First-principles data

Crystal & Space group & Case & Theory & Volume per atom [Å3/atom] & experiment \\
\hline
GeSc2Te4 & I-4m2 & pressurized to 4 GPa & PBE & 27.5 & - \\
TiW3C2N2 & P3m1 & -0.8% [1-100] uniaxial strain & PBEsol & 10.0 & - \\
MgZr3 & Pm-3m & - & r2SCAN & 22.5 & - \\
Pd5SiSn & R3m & - & PBE & 16.8 & - \\
zinc-blende CdSe & F-43m & -0.75% biaxial strain in the (111) plane & PBE+D4 & 28.6 & unstrained CdSe (P63mc): volume 28.05 Å³/atom (diffraction) \\
Ta2S5 & Cmmm & - & MACE-MPA-0 (machine-learned potential) & 24.8 & - \\
Pb3SnO & Pm-3m & - & MACE-MPA-0 (machine-learned potential) & 26.1 & - \\
TaNb3S8 & P-6m2 & - & r2SCAN+D3(BJ) & 19.5 & - \\